DFT results

Q: What does LDA give for ScBi2AlO6 [P-6m2] (remark: without LO-TO splitting)?
A: The highest zone-center phonon frequency is 804 cm⁻¹.

Q: What does GGA-PBE give for α-CoSO4 (at 4.5 GPa) (remark: without LO-TO splitting)?
A: The highest zone-center phonon frequency is 1159 cm⁻¹.

Q: What does GGA-PBE give for Na4SSe [Amm2] (remark: without LO-TO splitting)?
A: The highest zone-center phonon frequency is 247 cm⁻¹.

Task: estimate the GGA-PBE result for YTaO4 [P-4m2] (remark: without LO-TO splitting).
Answer: highest zone-center phonon frequency 654 cm⁻¹
Experimentally, YTaO4 (M fergusonite (monoclinic)) has a highest zone-centre phonon of 825 cm⁻¹ (Raman-active modes only, Raman spectroscopy).

Q: What does SevenNet-l3i5 (machine-learned potential) give for Mn3Co [Cmmm] (remark: without LO-TO splitting)?
A: The highest zone-center phonon frequency is 342 cm⁻¹.

Q: What does LDA give for Cd2ZnS2Se [I-4m2] (remark: without LO-TO splitting)?
A: The highest zone-center phonon frequency is 310 cm⁻¹.

Task: estimate the GGA-PBE result for Sn3SeTe2 [P-3m1] (at 8 GPa) (remark: without LO-TO splitting).
Answer: highest zone-center phonon frequency 164 cm⁻¹

Task: estimate the GGA-PBE result for ZrSe2 [P4_2/nmc] (remark: without LO-TO splitting).
Answer: highest zone-center phonon frequency 223 cm⁻¹

Task: estimate the MACE-MPA-0 (machine-learned potential) result for NaInS2 [R-3m] (on the lattice of NaBiS2) (remark: without LO-TO splitting).
Answer: highest zone-center phonon frequency 238 cm⁻¹
Measurements on NaInS2 (rhombohedral layered, R-3m) find a highest zone-centre phonon of 293 cm⁻¹ (film, 300 K, Raman).

Q: What does GGA-PBE give for Ge3Si [P-6m2] (-1% uniaxial strain along [0001]) (remark: without LO-TO splitting)?
A: The highest zone-center phonon frequency is 447 cm⁻¹.

Task: estimate the r2SCAN+rVV10 result for CdCl2-type NiCl2 [R-3m] (-2% biaxial strain in the (0001) plane) (remark: without LO-TO splitting).
Answer: highest zone-center phonon frequency 289 cm⁻¹

Task: estimate the MACE-MPA-0 (machine-learned potential) result for KZn4AsO3 [P-6m2] (remark: without LO-TO splitting).
Answer: highest zone-center phonon frequency 544 cm⁻¹

Q: What does GGA-PBE give for CdZnS2 [R3m] (on the lattice of CdZnSe2) (remark: without LO-TO splitting)?
A: The highest zone-center phonon frequency is 253 cm⁻¹.

Task: estimate the MACE-MPA-0 (machine-learned potential) result for TiCrC [R3m] (remark: without LO-TO splitting).
Answer: highest zone-center phonon frequency 519 cm⁻¹

Q: What does GGA-PBEsol give for cubic SnTe (+1% biaxial strain in the (001) plane) (remark: without LO-TO splitting)?
A: The highest zone-center phonon frequency is 31 cm⁻¹.
In experiments on unstrained SnTe (rock salt, Fm-3m), the zone-centre TO phonon is 3.2 meV (4 K).

Q: What does r²SCAN give for WHfSi2 [P-6m2] (on the lattice of WTiSi2) (remark: without LO-TO splitting)?
A: The highest zone-center phonon frequency is 450 cm⁻¹.